formula; space group; case; method; remark; calculated band gap [eV]; measured
Ba2NCl; No. 166; -; PBEsol; -; 0.90; -
W4NbSi3C8; No. 156; -; HSE06; -; 0.00; -
Zn5S2SeTe2; Cm; -; BLYP+D3(BJ); -; 1.14; -
Co2SrO3; No. 65; -; HSE03; -; 0.00; -
HfSc2ZnO6; No. 187; -; r2SCAN; doubtful: the gap is so narrow that the bands may be crossed or inverted; 0.11; -
ZnS; P63/mmc; -; HSE06@PBE; -; 1.34; ZnS (cubic, F-43m): band gap 3.67 eV (298 K)
CrTiP; No. 189; -; optB88-vdW; -; 0.00; -
Ag8CaSr3; No. 5; under 0.5 GPa; r2SCAN; -; 0.00; -
ullmannite-type BiIrS; -; under uniaxial strain of -1.2% in the [001] direction; HSE06; -; 1.47; -
Al2GaInO6; No. 8; -; HSE06; -; 4.27; -
SnIn3Cu12; No. 123; -; HSEsol; -; 0.00; -
Ca3BaO4; No. 65; under 6 GPa; PBEsol; -; 2.54; -
CaAu2Se4; I41/a; at 1 GPa; LDA+SOC; -; 0.24; -
Y5ScSb6; C2/m; +1.5% biaxial strain in the (001) plane; HSE06; -; 0.00; -
C6H8Cl2N2Pd; No. 13; +2% biaxial strain in (010), no Poisson relaxation; HSE06; -; 2.95; -
C16H14IN3Se2; P1; -; vdW-DF-cx; -; 2.37; -
TaHf2Te6; No. 12; -; rev-vdW-DF2; -; 0.00; -
Lu2S3 (lutetium sesquisulfide); No. 62; under uniaxial strain of -1% in the [001] direction; HSE06; -; 1.51; unstrained Lu2S3 (R-3c): band gap 3.44 eV (295 K, optical absorption edge)
C8H6N2O2Se4; No. 2; biaxial ε_∥ = -0.8%, (100) plane; N12-SX; -; 1.31; -
BiO2; C2/c; +3% biaxial strain in the (100) plane; HLE16; -; 0.98; unstrained BiO2 (monoclinic, C2/c): optical gap 2.0 eV (powder, UV-Vis diffuse reflectance)
Zn2PbSrO2S2; No. 156; uniaxial [11-20] strain of +2.4%, laterally clamped; DD-r2SCANH; -; 3.70; -
Cr2B; I4/mcm; +2% uniaxial strain along [001]; HSE06; -; 0.00; unstrained Cr2B (tetragonal, I4/mcm): band gap 0 eV (metallic, no gap)
Co3V; No. 194; biaxial ε_∥ = -2%, (10-10) plane; r2SCAN; -; 0.00; -
C7H5Br2NO2; P-1; -1% uniaxial strain along [010]; HSE06+D3(BJ); -; 3.67; -